Compound  Symmetry  Case  measured  Theory  Remark  Result
ScInLi<sub>2</sub>O<sub>4</sub>  #164  -  -  MACE-MPA-0 (machine-learned potential)  -  average volume per atom 13 A^3/atom
ordered Ba<sub>0.5</sub>Sr<sub>0.5</sub>HfO<sub>3</sub>  #123  biaxially strained by +1.6% in the (110) plane  -  PBE0@PBE  -  computed band gap 6.1 eV
diamond cubic Sn  -  -  Debye temperature = 210 K (gray, calorimetric, low-temperature limit); Sn (I41/amd): longitudinal speed of sound = 3.32 km/s (293 K, isotropic solid), transverse speed of sound = 1.7 km/s; Sn (body-centred tetragonal, I41/amd): Vickers hardness = 5.2 kgf/mm²  GFN1-xTB (tight binding)  -  theoretical Vickers hardness (H<sub>v</sub>, empirical model) 2.573 GPa; longitudinal acoustic velocity (polycrystalline average) 3.773 km/s; shear sound speed (polycrystalline) 1.725 km/s; Debye characteristic temperature from elastic data 177.9 K
Hf<sub>2</sub>LaKO<sub>6</sub>  #123  -  -  DFT-r2SCAN  -  compression modulus 183 GPa
high cristobalite (SiO<sub>2</sub>)  -  biaxially strained by -1% in the (111) plane  unstrained SiO2 (Fd-3m): volume = 15.04 Å³/atom (diffraction)  Tersoff (force field)  -  average volume per atom 18 A^3/atom
CuSbSe<sub>2</sub>  #11  -  CuSbSe2 (Pnma): formation enthalpy = -98.49 kJ/mol (powder, 298 K, EMF)  rev-vdW-DF2  doubtful: it includes the strain energy of another functional's geometry  E<sub>f</sub> -0.2 eV per atom
GaN  -  in the AlN lattice  unstrained GaN (P63mc): band gap = 3.4 eV (bulk)  DFT-HSE06  -  computed band gap 3.7 eV
YZrS2  R-3m  at 9 GPa  -  DFT (LDA)  -  density of electronic states g(E) within roughly 0.2 eV on either side of the Fermi level 0.433 states/eV per atom; average Fermi velocity 7.921 10⁵ m/s
ordered Sc<sub>0.4</sub>In<sub>0.2</sub>Al<sub>0.4</sub>N  #166  +2% [0001] uniaxial strain  -  MACE-MPA-0 (machine-learned potential)  -  average volume per atom 11 A^3/atom
VGaCs<sub>4</sub>As<sub>4</sub>  #23  -  -  PET-OMat-S (machine-learned potential)  -  average volume per atom 37 A^3/atom
Sn<sub>3</sub>Ag  #65  -  -  DFT-r2SCAN  -  density of electronic states g(E) within roughly 0.2 eV on either side of the Fermi level 0.411 states/eV per atom; average Fermi velocity 9.248 10⁵ m/s
AlNi<sub>2</sub>As  #26  biaxially strained by -3% in the (010) plane  -  DFT-PBE  -  a-axis length 3.487 angstrom; b lattice parameter 5.921 angstrom; c-axis lattice parameter 5.159 angstrom; density ρ 6.839 g cm⁻³; ⟨d<sub>NN</sub>⟩ 2.350 angstrom; shortest bond length from Al to its first coordination sphere 2.391 angstrom
CrSBr  #59  spin polarization neglected  CrSBr (FeOCl-type layered, Pmmn): band gap = 1.54 eV (scanning tunnelling spectroscopy)  DFT-r2SCAN  -  computed band gap 0.0 eV
TiSiC<sub>2</sub>  #156  P3m1 ordering, 25% unlike pairs  -  DFT-PBEsol  -  E<sub>f</sub> -0.1 eV per atom
ordered Sn<sub>0.5</sub>Ge<sub>0.5</sub>Se<sub>0.5</sub>Te<sub>0.5</sub>  #38  biaxially strained by -2.25% in the (001) plane  -  DFT-PBEsol  -  first-shell Se bond distance (max.) 3.123 angstrom; perpendicular strain ε<sub>⊥</sub> along the (001) normal 0.097 %
ordered CdSn<sub>0.5</sub>Ge<sub>0.5</sub>O<sub>3</sub>  #146  -  -  SevenNet-l3i5 (machine-learned potential)  -  lowest zone-centre optic mode frequency (negative when imaginary) 81.25 cm-1